cubic K2SrNi(NO2)6 [Fm-3, No. 202] / r2SCAN+U / E_VBM − E_VBM(opposite spin): 0.98 eV / E_CBM(opposite spin) − E_CBM: 0.09 eV
tetragonal Zr4TiFe5 [P4/mmm, No. 123] / r2SCAN / mean atomic volume: 16 Å³ per atom
rhombohedral Y3Ni8Sn [R3m, No. 160] / r2SCAN / Sn 5p orbital occupancy per atom: 2.9 / mean energy of the filled tin 5p states measured from the Fermi level: -3.81 eV
Zr6CuAg [I4/mmm] / r2SCAN / absorptive part of the interband relative permittivity at 0.5 eV: 85 / absorptive part of the interband relative permittivity at 0.75 eV: 56 / absorptive part of the interband relative permittivity at 1 eV: 54 / absorptive part of the interband relative permittivity at 1.25 eV: 42 / absorptive part of the interband relative permittivity at 1.5 eV: 34 / absorptive part of the interband relative permittivity at 2 eV: 22
Pr2MgIrO6 [P21/c] / r2SCAN / effective mass of electrons: 2.80 m0
monoclinic Ag2PoSe3 [C2/c, No. 15] / r2SCAN+rVV10 / DOS at EF with SOC: 0.18 per eV per atom
cubic Rb4CaCd3F12 [Im-3m, No. 229] / r2SCAN shifted to the HSE06 gap / optical absorption edge at 10 μm⁻¹ (direct transitions only): 7.62 eV / optical absorption coefficient for vertical transitions at a wavelength of 589 nm: 0.00 per μm / ideal PCE at 0.5 μm absorber thickness (direct transitions only): 0.0 %
tetragonal Ba2LaNbO6 [I4/m, No. 87] / r2SCAN / mean atomic volume: 16 Å³ per atom [measured: Ba2LaNbO6 (C2/m): volume 15.61 Å³/atom (300 K, diffraction)]
C6H4Cl2CuN2S [P21/m] / r2SCAN+rVV10 / 44 component of the elastic stiffness tensor in Voigt notation: 12.4 GPa / 55 component of the elastic stiffness tensor in Voigt notation: 7.9 GPa / 66 component of the elastic stiffness tensor in Voigt notation: 3.8 GPa / 15 component of the elastic stiffness tensor in Voigt notation: -0.4 GPa / 25 component of the elastic stiffness tensor in Voigt notation: -1.8 GPa / 35 component of the elastic stiffness tensor in Voigt notation: -5.7 GPa
cubic Cs2LiCmI6 [Fm-3m, No. 225] / r2SCAN+rVV10 / occupied I 5p band centre relative to the VBM: -1.28 eV
Cs2GeW3O12 [C2] / r2SCAN / mean Cs Bader volume: 34.5 Å3 / mean Ge Bader volume: 5.9 Å3 / mean W Bader volume: 8.8 Å3 / mean O Bader volume: 13.6 Å3
tetragonal AgCuCdSiTe4 [I-4, No. 82] / r2SCAN+rVV10 shifted to the HSE06 gap / real part of the refractive index at 589 nm with the electric field perpendicular to c: 3.63 / c-axis refractive index at 589 nm: 3.77
monoclinic C14H19NO2 [P21, No. 4] / r2SCAN+rVV10 / electron effective mass along [010]: 6.0 m0 / me*[001]: 12 m0
rhombohedral AcBiCd2O6 [R3, No. 146] / r2SCAN / effective mass of holes in the a–b plane: 4.0 m0 / m*h,∥c: 7.4 m0
Ba2Ag2In [C2/m] / r2SCAN / reflectance at a wavelength of 450 nm: 50 % / reflectance at a wavelength of 550 nm: 57 % / reflectance at a wavelength of 633 nm: 55 % / reflectance at a wavelength of 650 nm: 57 %
Ta5Nb4V [P4/mmm] / r2SCAN (remark: metallic, and in good metals electrons carry most of the heat) / B/G ratio: 3.61 / longitudinal sound velocity: 4.45 km s⁻¹ / shear-wave speed cs: 2.00 km s⁻¹ / mean acoustic wave velocity: 2.26 km s⁻¹ / Debye characteristic temperature: 258 K / theoretical minimum κL: 0.69 W m⁻¹ K⁻¹